Calculated properties

formula  space group  system  method  result  observed
PdPtB  Pmn21  1 + 1 superlattice  r2SCAN  theoretical Eg 0.0 eV  -
rock-salt SnTe  -  -  SG4  atomic volume 31 Å³/atom  volume = 31.55 Å³/atom (diffraction)